First-principles data

CaMgSbI, two-dimensional structure, bilayer, parallel stacking, I over Ca by rVV10 -> ionization energy 5.3 eV
Zn2InGaP2O2 (space group Pm), 1 + 1 superlattice by revTPSS (remark: doubtful: it includes the strain energy of another functional's geometry) -> formation energy -0.7 eV per atom
PdPtAuZn (space group #123), (1,1) superlattice by DFT-HSE06 -> elastic constant C33 202.6 GPa, elastic constant C44 78.15 GPa, Poisson's ratio (Hill average) 0.372, longitudinal speed of sound in a polycrystal 3.919 km/s, transverse speed of sound in a polycrystal 1.768 km/s, elastic Debye temperature 238.7 K
HfTiCr4 (space group #51), (2,2) superlattice by DFT-PBEsol -> elastic Debye temperature 401.6 K
Zr8Cu2AsP (space group #83), (2,2) superlattice by DFT (LDA) (remark: doubtful: it includes the strain energy of another functional's geometry) -> formation energy -0.6 eV per atom
Fe3Al (space group Pm-3n) by DFT-PBEsol -> density of states within about 0.4 eV of the Fermi level 0.755 states/eV per atom, spin polarisation near the Fermi level -1.55 %, largest spin moment on one atom 2.128 μB, magnetocrystalline anisotropy (positive for an easy axis) 0.000 meV/atom, magnetocrystalline anisotropy per volume (positive for an easy axis) 0.000 MJ/m³, orbital moment of the most magnetic element 0.050 μB; vs measured: Fe3Al (D03, Fm-3m): ordered moment = 1.46 μB (for Fe, Fe1 site), magnetic anisotropy constant = -0.008 MJ/m³ (300 K, ordered)
Pb2CdHgS3Se (space group #160), (1,1) superlattice by DFT-PBEsol (remark: doubtful: the gap is so narrow that the bands may be inverted) -> electron effective mass 0.20 electron masses
GeSiC (space group #119) by PET-OMat-S (machine-learned potential) -> formation energy 0.3 eV per atom
FeMoCoPt (space group P4/nmm), 1 + 1 superlattice by PBEsol+SOC -> calculated band gap 0.0 eV
BaAu3Ga (space group #107) by DFT (LDA) -> density of states within about 0.4 eV of the Fermi level 0.428 states/eV per atom
MoWPt4Pd4 (space group #10), (1,1) superlattice by WC -> density of states within about 0.4 eV of the Fermi level 0.791 states/eV per atom
LiNbFeSn (space group #216) by mBJ -> hole mass (harmonic mean over directions) 0.928 m_e
chromium sulfide chloride, two-dimensional structure, parallel-stacked bilayer, Cl on top of Cl by HISS -> calculated band gap 2.8 eV
Mn4Fe2Pb3Ge3 (space group #47), (1,1) superlattice by DFT-r2SCAN -> magnetic moment 1.2 μB per atom
HfFeIr2Co2AlGa (space group #6), (2,2) superlattice by DFT-HSE06 -> density of states within about 0.4 eV of the Fermi level 0.151 states/eV per atom, spin polarisation near the Fermi level 93.44 %, largest spin moment on one atom 3.451 μB
aluminum diboride (space group #191) by DFT-HSE06 -> bulk modulus 196 GPa; vs measured: bulk modulus = 170 GPa
BaSrO8 (space group P2/m), 1 + 1 superlattice by DFT (LDA) -> calculated band gap 0.0 eV
PNBrCl (space group #8), (1,1) superlattice by r2SCAN+D3(BJ) (remark: doubtful) -> electron effective mass 2.58 electron masses
WV2Re2Al (space group Imm2), 1 + 1 superlattice by DFT-PBEsol -> volume 15 Å³ per atom
SrY2Se2S2 (space group P2/m), 3 + 3 superlattice by DFT-r2SCAN -> electron effective mass 0.46 electron masses
barium titanate (space group #38) by DFT-PBEsol -> lattice constant a 3.954 Å, lattice constant b 5.655 Å, lattice constant c 5.672 Å, density 6.106 g/cm³, mean distance to the nearest neighbour 2.072 Å, mean distance from Ba to its 12 nearest neighbours 2.821 Å; vs measured: a = 3.99, b = 5.669, c = 5.682 Å (diffraction, on the paper's own axes); BaTiO3 (tetragonal, P4mm): density = 6.08 g/cm³ (293 K)
VSiO2 (space group #166) by RPA@r2SCAN -> formation energy -1.8 eV per atom
LaRuIrAsSi (space group #99), (1,1) superlattice by DFT-r2SCAN -> volume 18 Å³ per atom
Sb2S2Te, two-dimensional structure, parallel-stacked bilayer, S on top of S by DFT (LDA) -> ionization energy 6.0 eV
Ir2Co2SiGe (space group #99), (1,1) superlattice by DFT (LDA) (remark: doubtful: it includes the strain energy of another functional's geometry) -> formation energy -0.3 eV per atom
La4PTeSe2 (space group #10) by DFT-r2SCAN -> density of states within about 0.4 eV of the Fermi level 0.467 states/eV per atom
SrAsH (space group #160) by SCAN+rVV10 -> hole mass (harmonic mean over directions) 0.283 m_e
CoAlSi (space group P4/nmm) by SOGGA11 -> volume 14 Å³ per atom
NbS2H, two-dimensional structure, parallel-stacked bilayer, S on top of S by HSE03 -> electron affinity 4.1 eV
Rb2Pb2AsBi (space group P3m1) by DFT-HSE06 (remark: doubtful) -> calculated band gap 0.5 eV
HfZrNi2Au2Al2 (space group #156), (3,3) superlattice by DFT-r2SCAN -> formation energy -0.6 eV per atom
CuBSeS (space group #81), (2,2) superlattice by B3LYP -> onset of strong absorption (10 per μm) 4.150 eV, reflectance at 589 nm 22.20 %, refractive index at 589 nm 2.781, extinction coefficient at 589 nm 0.000, refractive index at 193 nm 2.425, extinction coefficient at 193 nm 1.882